Simulation summary

Task: estimate the r2SCAN+rVV10 result for MnP-type platinum monogermanide.
Answer: ΔHf -0.5 eV/atom
In experiments on PtGe (Pnma), the formation enthalpy is -91 kJ/mol (by direct synthesis calorimetry).

Q: What does HSE06, corrected for spin-orbit coupling give for Ni2TaAl (Fm-3m)?
A: The ΔHf is -0.5 eV/atom.

Q: What does PBE0 give for Li3Al2 (R-3m)?
A: The ΔHf is -0.2 eV/atom.

Task: estimate the GGA-PBEsol result for potassium tetrasilicate (K2Si4O9) (P6_3/m).
Answer: ΔHf -2.7 eV/atom
As measured, K2Si4O9 (β) has a formation enthalpy of -4330.4 kJ/mol, or -2.9921 eV/atom (298 K).

Q: What does r2SCAN0 give for β-gallium oxide (C2/m)?
A: The ΔHf is -2.2 eV/atom.
Experimentally, Ga2O3 (C2/m) has a formation enthalpy of -1089 kJ/mol (298 K, Kubaschewski thermochemical tables).

Q: What does r2SCANh give for half-Heusler HoNiSb?
A: The ΔHf is -1.1 eV/atom.

Q: What does r2SCAN0 give for alpha-calcium tetraborate?
A: The ΔHf is -2.9 eV/atom.
In the lab, CaB4O7 (P21/c) shows a formation enthalpy of -798.8 kcal/mol (single crystal, 298 K).

Task: estimate the PBE+D3 result for rock salt yttrium antimonide.
Answer: ΔHf -1.2 eV/atom
Experiment gives it a formation enthalpy of -53 kcal/mol, or -1.15 eV/atom (NaCl type).

Q: What does GGA-PBEsol give for B19 TiPd?
A: The ΔHf is -0.6 eV/atom.

Q: What does PET-MAD (a learned potential that was trained on r2SCAN), at its own relaxed structure and not DFT's give for L12 YPt3?
A: The ΔHf is -1.1 eV/atom.
Experiment gives it a formation enthalpy of -347.6 kJ/mol, or -0.9007 eV/atom (direct synthesis calorimetry).

Q: What does HSEsol give for K2FeGe3Se8 (P2_1)?
A: The ΔHf is -0.7 eV/atom.

Q: What does r2SCAN meta-GGA give for zinc antimonate (ZnSb2O6) (P4_2/mnm)?
A: The ΔHf is -1.6 eV/atom.

Task: estimate the r2SCAN+rVV10 result for Heusler Ru2HfSn.
Answer: ΔHf -0.7 eV/atom

Q: What does BLYP give for CeCoIn5 (P4/mmm)?
A: The ΔHf is -0.2 eV/atom.

Q: What does GGA-PBE give for ferroelectric sodium nitrite?
A: The ΔHf is -0.9 eV/atom.
When it is measured, the formation enthalpy is -358.7 kJ/mol (298 K).

Q: What does revPBE give for magnesium aluminate spinel (Fd-3m)?
A: The ΔHf is -2.8 eV/atom.
Experiment gives MgAl2O4 (Fd-3m) a formation enthalpy of -2310.4 kJ/mol (spinel, 298 K).

Q: What does r2SCAN meta-GGA give for aluminum chloride (AlCl3) (C2/m)?
A: The ΔHf is -1.8 eV/atom.
In experiments on AlCl3 (C2/m), the formation enthalpy is -704.2 kJ/mol (298.15 K).

Task: estimate the RPA result for B20 manganese monosilicide (r²SCAN-relaxed geometry) (remark: from α-Mn).
Answer: ΔHf -0.4 eV/atom
As measured, MnSi (P213) has a formation enthalpy of -14.48 kcal/mol (298 K).

Q: What does MS2 give for beta-HfB2O5?
A: The ΔHf is -2.9 eV/atom.

Q: What does RPBE give for monoclinic HfO2 (P21/c)?
A: The ΔHf is -3.3 eV/atom.
In the lab, it shows a formation enthalpy of -1144.7 kJ/mol (monoclinic, 298 K).

Q: What does PBE+D3 give for U3Si (I4/mcm)?
A: The ΔHf is -0.3 eV/atom.
When it is measured, the formation enthalpy is -100 kJ/mol (fluorine bomb calorimetry).

Task: estimate the LAK result for calcium metagermanate perovskite (Pnma).
Answer: ΔHf -2.5 eV/atom
As measured, CaGeO3 (triclinic, P-1) has a formation enthalpy of -1285.3 kJ/mol, or -2.6642 eV/atom (298 K).

Task: estimate the revPBE+D3 result for lithium tetraborate (Li2B4O7) (I4_1cd).
Answer: ΔHf -2.4 eV/atom
Experimentally, it has a formation enthalpy of -804 kcal/mol (298 K).

Task: estimate the r2SCAN+D4 result for α-Sb5O7I.
Answer: ΔHf -1.3 eV/atom

Task: estimate the BLYP result for beta-palladium hydride.
Answer: ΔHf 0.1 eV/atom

Task: estimate the rVV10 result for delafossite CoPdO2 (R-3m).
Answer: ΔHf -1.0 eV/atom

Q: What does DFT-LDA give for ZnB12O14(OH)10 (P2_1/c) (remark: it relaxed far from the starting structure)?
A: The ΔHf is -2.2 eV/atom.

Task: estimate the BLYP result for titanite-type CaSi2O5 (C2/c).
Answer: ΔHf -2.9 eV/atom
Experiment gives CaSi2O5 (P-1) a formation enthalpy of -2483 kJ/mol (by high-temperature oxide melt calorimetry).

Q: What does r2SCAN0 give for K2AgIn3Se6 (C2/c)?
A: The ΔHf is -1.0 eV/atom.

Task: estimate the LAK result for K2O2 (Cmce).
Answer: ΔHf -1.2 eV/atom
Experiment gives K2O2 (Cmce) a formation enthalpy of -495.8 kJ/mol, or -1.285 eV/atom (298 K).

Q: What does PBE+D3 give for PbFe12O19 (P63/mmc) (remark: D3 may have made this false)?
A: The ΔHf is -1.3 eV/atom.

Q: What does HSE06+D3 give for BaCuSeF (P4/nmm)?
A: The ΔHf is -2.3 eV/atom.